## CdTeMoO6 in P-421m
rev-vdW-DF2 results
atomic volume: 14.1 Å^3/atom
measured: volume = 14.07 Å³/atom (293 K, diffraction)

## AlB5P6 in Amm2
PBE+D3(BJ) results
atomic volume: 16.3 Å^3/atom

## PdAu4 in C2/m, -3% biaxial strain parallel to (010)
MACE-MPA-0 (machine-learned potential) results
atomic volume: 17.3 Å^3/atom

## WGeSiO6 in P2, -2% biaxial strain parallel to (001)
PBE results
atomic volume: 16.0 Å^3/atom

## rutile GeO2 in P42/mnm
TPSS results
atomic volume: 9.7 Å^3/atom
measured: volume = 9.20 Å³/atom (diffraction)

## ordered Si0.5Ge0.5 in Pmma, +2.4% biaxial strain parallel to (100)
PW91 results
atomic volume: 23.0 Å^3/atom

## ZrTi2SnS8 in C2/m, -1.5% [100] uniaxial strain
PBE+D3(BJ) results
atomic volume: 20.0 Å^3/atom

## Nb4C3Si in P63/mmc
PBEsol results
atomic volume: 12.3 Å^3/atom